Calculated properties

Formula; Space group; System; Functional; Remark; Result; measured
rhombohedral SiSbTe3; R-3; -; rVV10; -; "shear modulus (Hill average) 13.90 GPa; Young's modulus (Hill average) 35.56 GPa; elastic constant C11 61.21 GPa; elastic constant C12 20.03 GPa; elastic constant C13 15.85 GPa; elastic constant C33 30.56 GPa"; -
tetragonal ordered BaHf0.5Zr0.5N2; I-4; -; HSE06; -; calculated band gap 3.14 eV; -
tetragonal LaBiCu2O2Te2; P4mm; -; WC; -; density of states within about 0.2 eV of the Fermi level 0.096 states/eV per atom; -
BaCaBiSbO6; R3; -; MACE-MPA-0 (machine-learned potential); -; "shear modulus (Hill average) 53.04 GPa; Young's modulus (Hill average) 137.5 GPa; highest zone-centre vibration of the computed cell 656.8 cm⁻¹; energy of mixing from Ca2BiSbO6 and Ba2BiSbO6 in the R-3 structure 22.85 meV/atom; Poisson's ratio (Hill average) 0.296; longitudinal speed of sound in a polycrystal 5.318 km/s"; -
cubic ZrAgAu4; F-43m; -; HSE06; -; lowest optical phonon at the zone centre (negative if imaginary) -37.26 cm⁻¹; -
tetragonal La2Ni3P4; P-4m2; -; PBEsol; without LO-TO splitting; highest zone-center phonon 338 cm⁻¹; -
tetragonal MgCd2Sn; P4/mmm; on the lattice of MgAg2Sn; HSE06; -; calculated band gap 0.00 eV; -
orthorhombic FeAu3; Pmmn; on the lattice of TaAu3; r2SCAN-L; -; "density of states within about 0.2 eV of the Fermi level 0.576 states/eV per atom; spin polarisation near the Fermi level -51.86 %; largest spin moment on one atom 3.180 μB"; unstrained FeAu3 (alloy, Fm-3m): ordered moment 3 μB (for Fe, SQUID magnetometry)
cubic ordered SrS0.75Se0.25; Pm-3m; -; r2SCAN; -; calculated band gap 2.85 eV; -
orthorhombic CsAuCdSe2; Cmme; -1.5% biaxial strain in the (001) plane; PBEsol+D3; -; calculated smallest direct gap 1.728 eV; -
Zr2S; P63/mmc; +0.75% uniaxial strain along [0001]; HSE06; -; "density of states within about 0.2 eV of the Fermi level 0.326 states/eV per atom; energy relative to the unstrained cell 0.808 meV/atom; uniaxial stress, positive in tension 1.750 GPa"; -
Hg2SnSiAs4; I-4; -; SG4; -; bulk modulus 61 GPa; -
SiO2; P6322; +1.12% shear strain between [11-20] and [1-100]; r2SCAN+D4; -; "energy relative to the unstrained cell -0.499 meV/atom; shear stress 0.240 GPa"; -
triclinic Ca2As3PN8; P1; -; BEEF-vdW; -; energy of mixing from CaP2N4 and CaAs2N4 in the Cc structure 13.85 meV/atom; -
orthorhombic K2VI3F; Immm; -; r2SCAN; -; volume 32.1 Å³ per atom; -
cubic ScTiAl4; F-43m; -; PET-OMat-S (machine-learned potential); -; "shear modulus (Hill average) 80.65 GPa; Young's modulus (Hill average) 190.2 GPa; elastic constant C11 210.4 GPa; elastic constant C12 43.05 GPa; elastic constant C44 78.70 GPa; Poisson's ratio (Hill average) 0.179"; -
hexagonal TiPt6Si4; P-6m2; -; PET-OMat-S (machine-learned potential); without LO-TO splitting; highest zone-center phonon 454 cm⁻¹; -
tetragonal Ta3CrMo2; P4/mmm; -; MS-B86bl; -; formation energy -0.10 eV per atom; -
tetragonal SnGeSi4; I-4m2; -2.25% biaxial strain in the (001) plane, other dimensions held; MS2; -; calculated smallest direct gap 0.666 eV; -
monoclinic RbAsS2; Cc; +1% biaxial strain in the (010) plane; PBEsol; without LO-TO splitting; highest zone-center phonon 426 cm⁻¹; -
monoclinic ordered Al1.5Ga0.5O3; Pc; +1% uniaxial strain along [010]; HISS; -; calculated band gap 7.48 eV; Al1.5Ga0.5O3 (alloy, R-3c): band gap 7.88 eV (film, XPS energy-loss onset)
tetragonal ordered MgSe0.4Te0.6; I-4m2; -1.6% uniaxial strain along [001]; SevenNet-0 (machine-learned potential); -; "energy relative to the unstrained cell 0.648 meV/atom; uniaxial stress, positive in tension -0.403 GPa"; -
tetragonal SrRhGe3; I4mm; -; PBEsol; -; volume 19.7 Å³ per atom; -
monoclinic BaSrPd2Ag; C2; -; r2SCAN; -; volume 25.7 Å³ per atom; -
tetragonal Sr2Si3Al5; P-4m2; on the lattice of Sr2Ga3Al5; HSE06; doubtful; density of states within about 0.2 eV of the Fermi level 0.337 states/eV per atom; -
trigonal SrMg2SbBi; P3m1; -; r2SCAN; -; hole mass (harmonic mean over directions) 0.223 m_e; -
cubic ErMnIr4; F-43m; on the lattice of ErMnCo4; HSE06; -; "density of states within about 0.2 eV of the Fermi level 0.624 states/eV per atom; spin polarisation near the Fermi level -5.66 %; largest spin moment on one atom 4.243 μB"; -
tetragonal ordered HgS0.5Te0.5; P-4m2; +3% biaxial strain in the (001) plane, other dimensions held; HSE06; -; calculated band gap 0.00 eV; -
rhombohedral In5N2PAs2; R3m; +0.8% biaxial strain in the (0001) plane; HSE06; -; calculated band gap 0.00 eV; -
monoclinic Al2Ga2TiO8; C2/m; -; PBEsol; -; "shear modulus (Hill average) 81.89 GPa; Young's modulus (Hill average) 211.9 GPa; highest zone-centre vibration of the computed cell 848.4 cm⁻¹; energy of mixing from Ga4TiO8 and Al4TiO8 in the C2/m structure 12.24 meV/atom; Poisson's ratio (Hill average) 0.294; longitudinal speed of sound in a polycrystal 8.012 km/s"; -
Co3IrGe4; Pm; -; HSE06; -; volume 13.2 Å³ per atom; -
tetragonal Sc2PtAg; P4/mmm; -; MACE-MPA-0 (machine-learned potential); -; volume 19.1 Å³ per atom; -